Calculated properties

| Formula | Symmetry | Theory | Result | experimental value |
|---|---|---|---|---|
| K3ZnCl5 (potassium zinc chloride) | I4/mcm | LDA | effective mass of electrons 0.42 m₀ | - |
| hexagonal cadmium(II) telluride | - | PBEsol | calculated direct band gap 0.710 eV | CdTe (P63mc): band gap = 1.47 eV (film, UV-Vis absorption) |
| Cd2HgSeTe2 | I-4m2 | PBE | E_form -0.40 eV atom⁻¹ | - |
| CoMnO2 (cobalt manganese oxide) | R-3m | LAK | magnetization M 0.50 μ_B/atom | - |